TaWS3Se, sheet, +2% uniaxial strain in its plane, at right angles to a shortest lattice vector by PBEsol (remark: doubtful) -> work function 5.68 eV
CdZnS2 (space group P63mc), +1% biaxial strain in the (10-10) plane by PBE0@PBE -> calculated smallest valence-to-conduction band gap at the same k-point 3.069 eV
Co2MoTiSi2 (space group No. 31) by PBE -> lattice parameter a 3.590 angstrom, b lattice parameter 6.122 angstrom, lattice parameter c 6.961 angstrom, mass per unit volume 6.900 g/cm³, ⟨d_NN⟩ 2.369 angstrom
TaNbP2 (space group Imm2) by SevenNet-0+D3(BJ) (machine-learned potential) -> formation energy from the elements -1.00 eV per atom
Co4Hf2Tb2Ge7 (space group No. 139) by PBE -> formation energy from the elements -0.55 eV per atom
ordered Ga0.5In0.5N (space group No. 123) by PET-MAD-S 1.6 (machine-learned potential) -> VRH shear modulus G 122.3 GPa, polycrystalline Young's modulus (Hill) 308.5 GPa, elastic stiffness coefficient c11 404.9 GPa, elastic stiffness coefficient c12 77.92 GPa, elastic stiffness coefficient c13 162.1 GPa, elastic stiffness coefficient c33 323.5 GPa
PtAgCuNi (space group Pmmm) by WC (remark: doubtful) -> magnetic moment 0.00 μB/atom
SnSi2O6 (space group No. 5), +1% axial strain in the [001] direction by rev-vdW-DF2 -> electron effective mass 0.55 m₀
Bi6PbTe10 (space group No. 166), -2.25% biaxial strain parallel to (0001), zero out-of-plane strain by optB88-vdW -> calculated smallest valence-to-conduction band gap at the same k-point 0.200 eV
Bi2Hf3S3 (space group No. 189) by MS2 -> DOS within ~0.2 eV of E_F 0.226 states/eV per atom
β′-AgZn (space group Pm-3m) by PBE -> mass per unit volume 8.896 g/cm³, ⟨d_NN⟩ 2.759 angstrom, lattice parameter a 3.186 angstrom, ⟨d⟩ from the Ag site to its 8 NNs 2.759 angstrom; vs experimental value: a = 3.16 Å (β', cP2)
AlGa2SbAs2 (space group No. 156) by MACE-MPA-0 (machine-learned potential) -> V/N 25.8 Å3/atom
Ti2PbBaO6 (space group No. 38), -0.8% axial strain in the [001] direction by PBEsol -> lattice parameter a 7.871 angstrom, b lattice parameter 5.633 angstrom, lattice parameter c 5.646 angstrom, mass per unit volume 7.113 g/cm³, ⟨d_NN⟩ 2.035 angstrom, shortest Ba–X distance (X in the first shell) 2.757 angstrom
MoWSe2Te2 (space group No. 156), +1% (0001) biaxial strain by HSE06@PBE -> calculated band gap 0.95 eV
rutile-type SiO2, -1.2% axial strain in the [110] direction by PBE -> minimum optical phonon frequency ω_min at the Γ point (imaginary modes negative) 221.0 cm⁻¹, direction-averaged optical dielectric constant 3.462; vs experimental value: unstrained SiO2 (amorphous): electronic permittivity = 2.25
wurtzite CdTe (space group No. 186) by PBEsol -> calculated smallest valence-to-conduction band gap at the same k-point 0.684 eV; vs experimental value: CdTe (P63mc): band gap = 1.47 eV (film, UV-Vis absorption)
BiTeCl (space group No. 186) by r²SCAN+rVV10 -> calculated band gap 1.49 eV; vs experimental value: band gap = 0.77 eV (an absorption edge that doping may raise slightly, at 5 K, by infrared transmission, on thin flakes)
AgLiTaNbO6 (space group R3), on the lattice of NaLiTaNbO6 by HSE06@PBE -> calculated band gap 4.21 eV
MgNaBO3 (space group No. 15), -1% axial strain in the [100] direction by CHGNet 0.3.0 (machine-learned potential) -> strain energy E_s 0.411 meV/atom, longitudinal stress in uniaxial tension (+) or compression (−) -1.320 GPa
ordered Ge0.125Si0.875C (space group No. 160) by MACE-MPA-0 (machine-learned potential) -> V/N 10.8 Å3/atom
GeSiN2O (space group P21), +1.5% biaxial strain in the (100) plane by PBEsol (remark: doubtful) -> hole effective mass m_h* harmonically averaged over directions 6.512 m₀
Au3RbSe2 (space group No. 164), +3.6% (0001) biaxial strain by PBEsol (remark: without LO-TO splitting) -> top zone-centre optical mode 243 cm⁻¹
rhombohedral Bi (space group R-3m) by vdW-DF -> V/N 41.0 Å3/atom; vs experimental value: volume = 34.99 Å³/atom (4 K, diffraction)
ordered Zr0.25Hf0.75Si (space group No. 25) by MACE-MPA-0 (machine-learned potential) -> V/N 17.9 Å3/atom
ScYGe (space group No. 139) by PBE -> minimum optical phonon frequency ω_min at the Γ point (imaginary modes negative) 94.64 cm⁻¹
tetragonal scheelite NbLuO4, 5 GPa by optB88-vdW -> calculated smallest valence-to-conduction band gap at the same k-point 3.808 eV
nitratine (NaNO3) (space group No. 167) by SevenNet-0 (machine-learned potential) -> bulk modulus B 28 GPa; vs experimental value: bulk modulus = 25.8 GPa (298 K)
InTe (space group No. 160) by optB88-vdW -> elastic stiffness coefficient c44 7.95 GPa, ν_H 0.270
ordered SnS0.5Te0.5 (space group No. 123) by HSE03 (remark: doubtful: the step to a band edge, which was taken from another method's bands, may not hold here) -> calculated band gap 0.00 eV
NiAs-type SnPt by PBEsol -> DOS within ~0.2 eV of E_F 0.366 states/eV per atom, average Fermi velocity 9.672 10⁵ m/s, direction-averaged ω_p 7.285 eV, Drude plasma frequency for light polarized in the basal plane 7.941 eV, unscreened plasma frequency along c 5.751 eV, ρ_0λ averaged over transport directions 10.14 10⁻¹⁶ Ω m²
GaN by RPBE -> V/N 12.0 Å3/atom; vs experimental value: volume = 11.52 Å³/atom (diffraction)
HfAl2BaO6 (space group No. 123) by MS2 (remark: doubtful: it includes the strain energy of another functional's geometry) -> formation energy from the elements -2.90 eV per atom